DFT results

Q: What does BEEF-vdW give for Gd2TaNbO8 (space group P2) (remark: doubtful: it includes the strain energy of another functional's geometry)?
A: The energy of mixing from GdTaO4 and GdNbO4 in the P2/c structure is 0.376 meV/atom.

Q: What does MS-B86bl give for a Sn substitutional on Fe in B2 FeSi (6.25% Sn doping)?
A: The density of states within about 0.4 eV of the Fermi level is 0.430 states/eV per atom, the spin polarisation near the Fermi level is 33.08 %, the net spin moment of the cell is 1.47 μB and the largest spin moment on one atom is 0.623 μB.

Task: estimate the HISS result for the (100) Zr₂ZnAl surface (space group I4/mmm) (6.4 Å thick film).
Answer: theoretical band gap 0.00 eV

Q: What does PET-OMAD-S (machine-learned potential) give for the (100) V₅Ga₃ surface (space group I-4m2) (5.5 Å thick film)?
A: The surface energy is 2.23 J/m2.

Q: What does vdW-DF2 give for a neutral In-on-Al antisite (next to 10 Al and 2 In) in InAl8 (space group I4/mmm) (27-atom cell, Al-rich)?
A: The formation energy is -0.11 eV.

Task: estimate the SevenNet-0 (machine-learned potential) result for Mg2Cu4SiGeS6Se2 (space group Cm).
Answer: formation energy -0.62 eV/atom

Q: What does HSE06 give for Be₄FeSi (space group F-43m)?
A: The theoretical widest gap near the Fermi level is 1.354 eV and the theoretical gap between filled and empty levels is 1.354 eV.

Task: estimate the PET-OMat-S (machine-learned potential) result for NiCu₅ (space group P-3m1).
Answer: volume 11.6 Å³/atom

In experiments on bulk La2ZnTiO6 (P21/c), the band gap is 3.9 eV (powder, diffuse reflectance).
Q: What does HSE12s give for the (010) surface of La2ZnTiO6 (space group P21/c) (11.2 Å film)?
A: The theoretical smallest direct gap is 5.076 eV.

Q: What does HSE06 give for RuCo4Ni (space group Amm2)?
A: The density of states within about 0.2 eV of the Fermi level is 0.327 states/eV per atom, the spin polarisation near the Fermi level is -15.92 % and the largest spin moment on one atom is 2.134 μB.

Task: estimate the HSE06 result for an Al substitutional on Sn (5-fold site) in Sr₂Rh₄Sn₃Sb (space group C222) (substitution level 1/9).
Answer: density of states within about 0.4 eV of the Fermi level 0.389 states/eV per atom

Task: estimate the HSE06 result for the (010) surface of AgCo2NiF8 (space group Cmmm) (10.2 Å film) (remark: not the ground state).
Answer: largest spin moment on one atom 3.037 μB